First-principles data

| Compound | Symmetry | Case | observed | Theory | Remark | Result |
|---|---|---|---|---|---|---|
| AgCuCdGeSe4 | I-4 | - | - | r2SCAN | - | V/N 24.7 Å³ per atom |
| NaBiS2 | Pm | - | - | WC | - | formation energy -0.76 eV/atom |
| AuAgIn2 | Pm | - | - | HSE06 | - | formation energy -0.13 eV/atom |
| CuAlSn2O6 | R3 | at 4 GPa | - | HSE06 | doubtful | calculated VBM–CBM gap 1.14 eV |
| Rb2Ag2TiSe4 | C222 | - | - | MACE-MPA-0 (machine-learned potential) | - | formation energy -0.93 eV/atom |
| K2NaH2F | Cm | -2.4% biaxial strain in the (001) plane | - | HSE06 | - | calculated direct gap Eg,dir 4.657 eV |
| hexagonal WSi2 | P6222 | +0.5% uniaxial strain along [1-100] | unstrained WSi2 (I4/mmm): volume = 13.48 Å³/atom (diffraction) | r2SCAN+rVV10+SOC | - | V/N 13.3 Å³ per atom |
| SrThBr6 | C2/m | on the lattice of CaThBr6 | - | PET-MAD-S 1.6+D3(BJ) (machine-learned potential) | - | lowest optical phonon frequency at Γ (imaginary shown as negative) 26.27 1/cm |
| TaAlSi | P3212 | - | - | PBEsol | - | phonon-limited basal-plane resistivity at room temperature 28.95 μΩ·cm; c-axis ρe-ph at room temperature 40.42 μΩ·cm; electron-phonon coupling parameter 0.436; conduction-electron mean free path at room temperature 7.025 nm |
| HfPtSe2Te2 | Pm | - | - | HSE06+D3(BJ) | - | formation energy -0.78 eV/atom |
| rock-salt MgSe | Fm-3m | -4.5% uniaxial strain along [111], other dimensions held | unstrained MgSe (rock salt, Fm-3m): electronic permittivity = 5.9, refractive index = 2.44 (at 589 nm) | PBEsol | - | lowest optical phonon frequency at Γ (imaginary shown as negative) 212.7 1/cm; ⟨ε∞⟩ 6.622; n∞ (orientational average) 2.573; ne − no -0.009 |
| Rb4KAgTe2H2 | I4/mmm | - | - | HSE06 | - | calculated VBM–CBM gap 1.53 eV |